Task: estimate the r2SCAN+D3(BJ) result for AlB5As6 (Amm2) (at 2 GPa).
Answer: calculated band-gap energy 0.0 eV

Task: estimate the PET-OMAD-S+D3(BJ) (machine-learned potential) result for Sr3CaSe4 (Cmmm) (-2.4% biaxial strain in the (001) plane, other dimensions held) (remark: without LO-TO splitting).
Answer: highest Γ-point phonon frequency 216 cm-1

Task: estimate the MACE-MPA-0 (machine-learned potential) result for ZnAl2O4 spinel (Fd-3m, No. 227) (-3% biaxial strain parallel to (001)).
Answer: energy difference ΔE with respect to the unstrained lattice 15.64 meV atom⁻¹ and direction-averaged in-plane stress σip (positive for tension) -8.777 GPa

Q: What does PET-OMAD-S (machine-learned potential) give for AlB2 (P6/mmm) (on the lattice of MgB2)?
A: The minimum optical phonon frequency ω_min at the Γ point (imaginary modes negative) is 194.4 cm-1.

Q: What does revTPSS give for Ni2Ge (P63/mmc)?
A: The calculated band-gap energy is 0.0 eV.

Q: What does DFT (PBE) give for Sm9Mo4Fe (P63/mmc, No. 194)?
A: The V/N is 25 Å3/atom.

Q: What does DFT-LDA give for r-BN (R3m)?
A: The C33 is 29.92 GPa, the C44 is 6.44 GPa and the Hill-averaged Poisson ratio is 0.220.
As measured, BN (cubic, F-43m) has a Poisson's ratio of 0.12.

Task: estimate the PBE+U result for Mg3B2CrO8 (Pc, No. 7).
Answer: V/N 10 Å3/atom

Task: estimate the PBE+D3(BJ) result for Mo2S3Se (C2/m) (+0.8% biaxial strain in the (100) plane).
Answer: hole effective mass mh* harmonically averaged over directions 0.735 m0, energy difference ΔE with respect to the unstrained lattice 1.679 meV atom⁻¹ and direction-averaged in-plane stress σip (positive for tension) 2.053 GPa

Task: estimate the r2SCAN+rVV10 result for Al4PAsSb2 (Cm, No. 8) (remark: doubtful: it includes the strain energy of another functional's geometry).
Answer: heat of formation -0.4 eV atom⁻¹

Q: What does DFT-LDA give for Ta2VC3 (P-3m1, No. 164) (remark: doubtful)?
A: The density of states at the Fermi level is 0.399 states/eV per atom.

Task: estimate the DFT (PBEsol) result for wurtzite HgS (P63mc) (on the lattice of CdS) (remark: doubtful).
Answer: Voigt–Reuss–Hill shear modulus 10.99 GPa, Hill Young's modulus EH 31.35 GPa, C11 85.66 GPa, C12 67.99 GPa, C13 59.03 GPa and C33 98.02 GPa

Q: What does DFT (PBE) give for BaPbZr2O6 (Pmm2, No. 25) (-3% biaxial strain parallel to (010))?
A: The V/N is 14 Å3/atom.

Task: estimate the MACE-MPA-0 (machine-learned potential) result for MnVPAs (P3m1, No. 156).
Answer: Voigt–Reuss–Hill shear modulus 86.56 GPa, Hill Young's modulus EH 210.2 GPa, C11 177.1 GPa, C12 56.39 GPa, C13 110.9 GPa and C33 249.0 GPa

Task: estimate the r2SCAN+rVV10 result for L12 PdFe3.
Answer: V/N 13 Å3/atom
Experimentally, PdFe3 (Pm-3m) has a volume of 13.91 Å³/atom (diffraction).

Q: What does PET-OMat-S+D3(BJ) (machine-learned potential) give for W3MoSe8 (Pmm2)?
A: The V/N is 20 Å3/atom.

Task: estimate the MACE-MPA-0 (machine-learned potential) result for Ti3CrMo2N6 (P-6, No. 174).
Answer: V/N 10 Å3/atom

Q: What does DFT (PBE) give for wurtzite GaN (under uniaxial strain of -0.5% in the [11-20] direction)?
A: The electron band mass is 0.16 m0.
In experiments on unstrained GaN (wurtzite, P63mc), the electron mass is 0.2 m_e.

Q: What does r2SCAN meta-GGA give for NbW2VSi5 (Cm, No. 8)?
A: The calculated density is 8.612 g/cm3, the mean distance to the closest neighbouring atom is 2.621 Å, the cell length a is 8.587 Å, the b is 3.224 Å, the c is 9.751 Å and the lattice parameter β (conventional cell) is 111.4 deg.

Q: What does HSE03 give for a freestanding sheet of CoIrCl6 (+2.25% in-plane biaxial strain)?
A: The ionization potential is 7.4 eV.

Q: What does PET-OMat-S (machine-learned potential) give for WCr7 (P2/m, No. 10)?
A: The Voigt–Reuss–Hill shear modulus is 119.0 GPa, the Hill Young's modulus EH is 300.5 GPa, the Hill-averaged Poisson ratio is 0.263, the longitudinal acoustic velocity (polycrystalline average) is 6.320 km/s, the transverse acoustic velocity vT in polycrystalline form is 3.583 km/s and the Debye temperature ΘD from the average sound velocity is 514.2 K.

Task: estimate the DFT (PBE) result for Zn2SiO4 phase II (+0.75% biaxial strain parallel to (001)).
Answer: calculated band-gap energy 2.6 eV
When unstrained Zn2SiO4 (willemite, R-3) is measured, the band gap is 5.4 eV.

Task: estimate the r2SCAN+rVV10 result for Sr2NbSnO6 (I4/m).
Answer: D(E) averaged from about 0.2 eV below to about 0.2 eV above EF 0.211 states/eV per atom

Q: What does DFT (PBE) give for Al2S3 (Cc, No. 9)?
A: The average of the 4 shortest interatomic distances from the Al site is 2.284 Å.